First-principles data

r²SCAN gives Lu2CdTiO6 (Pm, no. 6) an E_form of -3.15 eV atom⁻¹. GGA-PBE gives NbGa3 (I4/mmm, no. 139) a shear elastic modulus of 86 GPa and a Young's modulus of 209 GPa. r²SCAN predicts that CuSeO4 (P4/n, no. 85) has a largest atomic magnetic moment of 0.68 Bohr magnetons, a spontaneous magnetization of 0.00 T and a min(E_non-FM) − E_FM of -3 meV per magnetic atom. Experiment gives CuSeO4 (Pnma) an ordered moment of 0.9 μB (for Cu, give or take 0.1, at 7.2 K, by neutron diffraction, on a powder). a fit to the RPA's screening (on r2SCAN's bands) predicts that Ba2NCl (R-3m, no. 166) has a range-separation parameter of 1.25 Å⁻¹. r²SCAN predicts that Cd2Fe(CN)6 (P-31m, no. 162) has a calculated smallest direct gap of 3.16 eV. HSE predicts that RbSrF3 (R-3, no. 148) has an E_form of -3.50 eV atom⁻¹. r²SCAN predicts that KLaScOsO6 (P1, no. 1) has an E_form of -2.65 eV atom⁻¹. r²SCAN predicts that TaIr7 (Fmmm, no. 69) has an E_form of -0.27 eV atom⁻¹.